Simulation summary

With r²SCAN+D3(BJ), we obtain for the aluminum gallium phosphide Al3GaP4 (Amm2) a volume of 21.2 Å³ per atom.
With DFT (LDA), we obtain for Ti2SiGeTe2 (P-4m2) (remark: doubtful: it includes the strain energy of another functional's geometry) an energy of mixing from TiGeTe and TiSiTe in the P4/nmm structure of 8.727 meV/atom.
Calculations on CsCl-type ZnMn with hybrid DFT (HSE06) yield a net moment of 2.08 μB per atom.
Calculations on intermetallic ZrZnGa2 (P4/mmm) with vdW-DF2 yield an energy of formation of -0.32 eV per atom.
With MS1, we obtain for intermetallic WTa2Mo6 (P-31m) an energy of formation of -0.08 eV per atom.
With DFT (LDA), we obtain for VFeCoSi (F-43m) a density of states within about 0.2 eV of the Fermi level of 0.657 states/eV per atom, a mean Fermi velocity of 1.862 10⁵ m/s, a spin polarisation near the Fermi level of 74.07 % and a largest spin moment on one atom of 0.966 μB.
Calculations on GaCu2BSe4 (I-4) with DFT (LDA) yield an energy of formation of -0.29 eV per atom.
With r²SCAN+rVV10, we obtain for intermetallic TiRhAg2 (I4/mmm) a density of states within about 0.2 eV of the Fermi level of 0.409 states/eV per atom and a mean Fermi velocity of 4.121 10⁵ m/s.
With PBEsol+DMFT, we obtain for BaTaNbF6 (P312) a largest lasting moment of a d shell in the paramagnet of 0.059 μB and a largest instantaneous moment of a d shell of 1.456 μB.
With DFT (PBEsol), we obtain for RbC2N2Br (C2/m) a shortest distance from Br to its first shell of neighbours of 2.098 Å and a longest distance from Br to its first shell of neighbours of 2.098 Å.
With DFT (PBEsol), we obtain for Mg2GeO4 (Fd-3m) (+1.5% strain applied along the [001] axis) a volume of 10.1 Å³ per atom. In the lab, unstrained Mg2GeO4 (Fd-3m) shows a volume of 10.01 Å³/atom (diffraction).
With DFT (r2SCAN), we obtain for the tantalum titanium silicide TaTiSi (I4/mmm) a resistivity from phonons at 300 K (in the basal plane) of 16.95 μΩ cm, a resistivity from phonons at 300 K (along c) of 36.39 μΩ cm, an electron-phonon coupling constant λ of 0.331 and an electrons' mean free path at 300 K of 6.908 nm.
Calculations on Sn3Se4Te2 (P-3m1) (-1.6% uniaxial strain along [11-20]) with r²SCAN-L yield a calculated band gap of 0.00 eV.
With HSE12s, we obtain for intermetallic Mn3Co4Ru2Bi3 (Imm2) a calculated band gap of 0.00 eV.
With hybrid DFT (HSE06), we obtain for RhPd2Sn (P4/mmm) (on the lattice of RhNi2Sn) a lowest optical phonon at the zone centre (negative if imaginary) of 159.8 cm⁻¹.
Calculations on InAsO4 (I41/a) with DFT (LDA) yield an energy of formation of -1.66 eV per atom. In the lab, InAsO4 (phase not stated) shows a formation enthalpy of -233.8 kcal/mol (298 K).